Computed values

When Zr6N in P-31m (-0.5% uniaxial strain along [11-20]) is calculated with PBEsol, the calculated band gap is 0.00 eV.
We ran evGW0@r2SCAN on bismuth dioxide (BiO$_{2}$) in C2/c, No. 15 (ε$_{biax}$ = +1% in the (001) plane) and found that its calculated band gap is 2.45 eV. When unstrained BiO2 (C2/c) is measured, the optical gap is 2.0 eV (at an unstated temperature).